Calculated properties

Compound & Space group & Case & Theory & Remark & Result & measured \\
\hline
Re & Pm-3n & - & HSE06 & - & mean atomic volume 15 Å3/atom & Re (P63/mmc): volume = 14.71 Å³/atom (diffraction) \\
Zr2TiCu2In3 & Amm2 & - & r2SCAN & - & N(E) within ~0.2 eV of EF 0.534 states/eV per atom; electron spin polarization in an energy window around EF -17.04 %; maximum atom-resolved spin moment 0.604 μ_B & - \\
ZnSnS3 & R-3 & - & HSE06+D3(BJ) & - & formation energy -0.7 eV per atom & - \\
MoNb2N3 & P63/mmc & - & WC & - & N(E) within ~0.4 eV of EF 0.387 states/eV per atom & - \\
AlCrNiTi & #216 & - & OFR2 & - & formation energy -0.2 eV per atom & - \\
FLaSe & #187 & - & LDA & - & formation energy -3.1 eV per atom & - \\
spinel Al2CdO4 & - & - & r2SCAN & without LO-TO splitting & ω_max(Γ) 791 cm⁻¹ & - \\
ordered Mg0.25Cd0.25Zn0.5O & #111 & - & mBEEF & - & effective mass of electrons 0.24 m_0 & - \\
Cl6HfLi2 & #148 & -3% uniaxial deformation along [11-20] & HSE06+BSE & - & electron–hole binding energy of the lowest direct excitonic state 1.744 eV; EX (lowest bright state) 4.152 eV; real part of the complex refractive index at 589 nm with excitonic effects 1.971 & - \\
ordered Ga0.5Al0.5N & #8 & - & HSE06 & - & calculated electronic band gap 4.3 eV & - \\
CGaMo2 & #194 & in the Hf2GaC lattice & HSEsol & - & N(E) within ~0.2 eV of EF 0.614 states/eV per atom & - \\
GeMoSi & #107 & - & HISS & - & minimum optical phonon frequency ω_min at the Γ point (imaginary modes negative) 205.8 cm⁻¹ & - \\